{"compound": "CoInTeO5", "space_group": "P-1", "method": "r2SCAN+U+rVV10", "volume [Å³/atom]": 12.1}
{"compound": "BP (boron phosphide)", "space_group": "P63mc", "method": "r²SCAN", "volume [Å³/atom]": 11.7, "measured": "BP (F-43m): volume = 11.77 Å³/atom (diffraction)"}